First-principles data

TiNbVN3 (space group Imm2) (+3% uniaxial strain along [100]) was studied in DFT (PBE), where its total magnetic moment per atom equals 0.1 μB per atom.
Within LDA (VWN), cubic WCo (space group Pm$\bar{3}$m) (on the lattice of TaCo) is found to have a total magnetic moment per atom of 0.0 μB per atom.
siderite (FeCO$_3$) (+1.6% biaxial strain in the (0001) plane, other dimensions held) was studied in DFT (LDA), where its total magnetic moment per atom equals 0.8 μB per atom.
trigonal Li$_2$Cr$_6$AgO$_{12}$ (space group P$\bar{3}$) was studied in DFT (r2SCAN), where its total magnetic moment per atom equals 0.7 μB per atom.
Within DFT (PBEsol), orthorhombic VMnB$_4$ (space group Pmmm) is found to have a total magnetic moment per atom of 0.0 μB per atom.
cubic MnGa$_4$ (space group Im$\bar{3}$m) (+3.6% biaxial strain in the (001) plane) was studied in DFT (PBEsol), where its total magnetic moment per atom equals 0.0 μB per atom.
Within LAK, awaruite (Ni$_3$Fe) (+2% biaxial strain in the (001) plane) is found to have a total magnetic moment per atom of 1.4 μB per atom. In the lab, unstrained Ni3Fe (Cu3Au type, Pm-3m) shows a saturation moment per atom of 1.2 μB (ordered, approximate).
Within DFT (PBEsol), tetragonal Sr$_2$CuCoO$_6$ (space group P4/mmm) (-2% uniaxial strain along [100]) is found to have a total magnetic moment per atom of 0.3 μB per atom.
Within RPBE, tetragonal MnCuZnAl (space group P4mm) (at 8 GPa) is found to have a total magnetic moment per atom of 0.6 μB per atom.
monoclinic MnFeB$_8$ (space group P2/m) was studied in DFT (PBE), where its total magnetic moment per atom equals 0.0 μB per atom.
tetragonal MgCuZn$_2$O$_4$ (space group P$\bar{4}$2m) was studied in DFT (PBEsol), where its total magnetic moment per atom equals 0.1 μB per atom.
rhombohedral Mn$_3$TeO$_6$ (space group R3) was studied in DFT (PBE), where its total magnetic moment per atom equals 0.5 μB per atom.
tetragonal CaPdCoSb$_2$ (space group I$\bar{4}$m2) (on the lattice of CaPdCoAs2) was studied in DFT (PBE), where its total magnetic moment per atom equals 0.0 μB per atom.
Within r2SCAN+rVV10, trigonal LaGdO$_3$ (space group P3m1) is found to have a total magnetic moment per atom of 1.4 μB per atom.
orthorhombic WMnCo$_2$P$_2$ (space group Pmn2$_1$) (+2% biaxial strain in the (100) plane) was studied in DFT (PBEsol), where its total magnetic moment per atom equals 0.6 μB per atom.
Within DFT (r2SCAN), L10 NiFe (+1.8% shear strain between [110] and [001]) is found to have a total magnetic moment per atom of 1.8 μB per atom. In experiments on unstrained Fe0.5Ni0.5 (alloy, Fm-3m), the saturation moment per atom is 1.69 μB (experimental value quoted from Swartzendruber et al.).
Within DFT (PBEsol), tetragonal KCoF$_3$ (space group P4/mmm) (-2% uniaxial strain along [100]) is found to have a total magnetic moment per atom of 0.0 μB per atom.
AuVO2 (space group R-3m) (+1.5% uniaxial strain along [0001]) was studied in PBE+D3(BJ), where its total magnetic moment per atom equals 0.3 μB per atom.
Within PBE+U+D3(BJ), trigonal Cu$_2$CdSnO$_4$ (space group P$\bar{3}$m1) (at 8 GPa) is found to have a total magnetic moment per atom of 0.0 μB per atom.
ReSn2S6 (space group P-3m1) was studied in DFT (PBE), where its total magnetic moment per atom equals 0.1 μB per atom.
Within DFT (PBEsol), Co (space group Fm-3m) is found to have a total magnetic moment per atom of 1.6 μB per atom. In the lab, Co (Fm-3m) shows a saturation moment per atom of 1.7 μB (fcc, approximate value).
trigonal Cr$_5$Se$_8$ (space group P$\bar{3}$m1) (at 2 GPa) was studied in DFT (PBE), where its total magnetic moment per atom equals 1.0 μB per atom.
Within DFT (PBE), monoclinic SrV$_2$Hg$_2$ (space group C2/m) is found to have a total magnetic moment per atom of 0.0 μB per atom.
Within PBE+U, orthorhombic LiPdVO$_4$ (space group Imma) is found to have a total magnetic moment per atom of 0.0 μB per atom.
Within DFT (PBEsol), orthorhombic FeCo$_3$PtNi$_3$ (space group Pmm2) (+2.4% uniaxial strain along [010], other dimensions held) is found to have a total magnetic moment per atom of 1.3 μB per atom.
hexagonal Ag$_6$MnO$_4$ (space group P6$_3$mc) (on the lattice of Na6MnO4) was studied in DFT (r2SCAN), where its total magnetic moment per atom equals 0.2 μB per atom.
Within LDA (VWN)+U, monoclinic MnZnCl$_2$Br$_2$ (space group C2/m) is found to have a total magnetic moment per atom of 0.8 μB per atom.
Within DFT (PBE), TiCoGe (space group P-62m) (-1.5% biaxial strain in the (0001) plane) is found to have a total magnetic moment per atom of 0.0 μB per atom.
Within DFT (PBE), trigonal NbV$_2$O$_6$ (space group P$\bar{3}$m1) is found to have a total magnetic moment per atom of 0.3 μB per atom.
Within DFT (PBEsol), cubic Gd$_2$CoTiO$_6$ (space group Fm$\bar{3}$m) is found to have a total magnetic moment per atom of 1.4 μB per atom.
trigonal VMoI$_6$ (space group P$\bar{3}$1m) was studied in r2SCAN+rVV10, where its total magnetic moment per atom equals 0.6 μB per atom.
Within DFT (r2SCAN), rhombohedral CuAuO$_2$ (space group R$\bar{3}$m) (at 4 GPa) is found to have a total magnetic moment per atom of 0.4 μB per atom.